Calculated properties

- TiZn2 (P6_3/mmc): PBE largest atomic moment 0.93 μB, magnetisation 0.31 T, size of the spin polarisation at Fermi level 20 %, lead of parallel spins over the best other order 27 meV per magnetic atom
- LaTc2C2 (I4/mmm), NM calculation: r²SCAN formation energy -0.02 eV per atom
- KBa2Au2Bi (P-3m1): r2SCAN+rVV10 bulk modulus 31 GPa
- Li2ZrSe2S (Immm): HSE06 magnetic moment 0.00 μB per atom
- Li4CoFe3O8 (C2/m): r2SCAN+U density 4.37 g/cm³
- CrTiO3 (R3c): r²SCAN magnetic moment 0.40 μB per atom
- Mg2MoO4Br2 (P4_2/mmc): PBE volume 42.3 Å³ per atom
- IrP3H6 (R32): G₀W₀@r2SCAN (with r2SCAN's spin-orbit coupling added) calculated least direct gap by G0W0 with spin-orbit coupling 3.98 eV, calculated excess of the least direct gap over the band gap by G0W0 with spin-orbit coupling 0.38 eV
- Th2CN (I41/amd): r²SCAN formation energy -1.10 eV per atom
- Zr2Mn3Co3Ir2 (I-4): r²SCAN largest atomic moment 3.77 μB, magnetisation 1.17 T, size of the spin polarisation at Fermi level 39 %, lead of parallel spins over the best other order 52 meV per magnetic atom
- NdIr2B2 (Fddd): PBE density 12.03 g/cm³, states at Fermi level 0.44 per eV per atom
- MnSnO4 (P21/c): r2SCAN+U volume 10.7 Å³ per atom
- LiMnFeO4 (Pmn21): r2SCAN+U volume 9.7 Å³ per atom
- HfW2O8 (hafnium tungstate) (P2): r2SCANh calculated least direct gap 4.43 eV, calculated band gap with spin-orbit coupling 4.19 eV, density 7.98 g/cm³, energy above competing phases 58 meV/atom
- TiFeH3 (Cmcm): r²SCAN formation energy -0.23 eV per atom
- RbCrH2O (Cmcm): r²SCAN magnetic moment 0.00 μB per atom
- Fe7RhN (I-4m2): r²SCAN density 8.03 g/cm³, cohesive energy 4.85 eV/atom, states at Fermi level 0.502 per eV per atom
- UFeSi2 (Pnma): r²SCAN volume 16.3 Å³ per atom
- CsBiF6 (cesium hexafluorobismuthate) (Fm-3m): PBE0 magnetic moment 0.00 μB per atom
- Si2B11O10S7 (P-3): r2SCAN+rVV10 bulk modulus 46 GPa
- SiF4 (silicon tetrafluoride) (I-43m): r²SCAN volume 15.5 Å³ per atom; vs expt.: volume = 15.83 Å³/atom (diffraction)
- Mn4Ni7Cu2Ge3 (R3m): r²SCAN largest atomic moment 3.69 μB, magnetisation 1.09 T, size of the spin polarisation at Fermi level 43 %, lead of parallel spins over the best other order 63 meV per magnetic atom
- CaMnRuSi2 (P4/nmm): r²SCAN formation energy -0.63 eV per atom
- LiGd2AsS2 (Immm): r²SCAN formation energy -1.92 eV per atom